Calculated properties

mercuric telluride (HgTe) (P3221), +1.5% biaxial strain in the (0001) plane by PBE+D3 (remark: without LO-TO splitting) -> highest optical phonon frequency at Γ 173 cm⁻¹; vs measured: HgTe (zinc blende, F-43m): highest zone-centre phonon = 116 cm⁻¹ (film, 1.5 K, resonant Raman scattering)
LaBiAl2O6 (I-42m) by revPBE -> me* 0.32 m₀
WC-type niobium mononitride by PET-OMAD-S (machine-learned potential) -> average volume per atom 10.7 Å^3/atom; vs measured: volume = 10.44 Å³/atom (diffraction)
tetragonal perovskite monostrontium ruthenate (I4/mcm), +2.25% biaxial strain in the (001) plane, other dimensions held by PBEsol -> density of states within about 0.2 eV of the Fermi energy 0.578 states/eV per atom, electron spin polarization in an energy window around EF -21.27 %, largest local magnetic moment (spin contribution) 1.133 μ_B, strain energy 14.05 meV per atom, average of the two in-plane principal stresses (tension taken as positive) 8.288 GPa; vs measured: unstrained SrRuO3 (perovskite, Pnma): ordered moment = 1.4 μB (for Ru, neutron diffraction)
Nb5N6 (P63/mcm), -1.6% biaxial strain in the (10-10) plane by MACE-MPA-0 (machine-learned potential) -> average volume per atom 11.1 Å^3/atom; vs measured: unstrained Nb5N6 (P63/mcm): volume = 11.02 Å³/atom (diffraction)
Ca3SiTe (P-6m2) by PBEsol -> calculated electronic band gap 0.00 eV
PtPdGe2 (Pmn21) by SCAN -> calculated electronic band gap 0.00 eV
Ru2PtNi (Cmmm) by PBEsol -> calculated electronic band gap 0.00 eV
TiRu3O8 (P2/m), -2% biaxial strain in the (001) plane by r²SCAN+D3(BJ) -> density of states within about 0.4 eV of the Fermi energy 0.574 states/eV per atom
Ta2NS (Amm2) by PET-OMat-S (machine-learned potential) -> frequency of the lowest Γ-point optical mode (negative values denote imaginary frequencies) -35.53 cm⁻¹
MgSiN2 (R-3m) by WC -> calculated electronic band gap 4.28 eV; vs measured: MgSiN2 (Pna21): band gap = 5.6 eV (X-ray emission and absorption)
Ni2GeSi (P21/m) by PBE (remark: doubtful: it includes the strain energy of another functional's geometry) -> ΔHf -0.39 eV atom⁻¹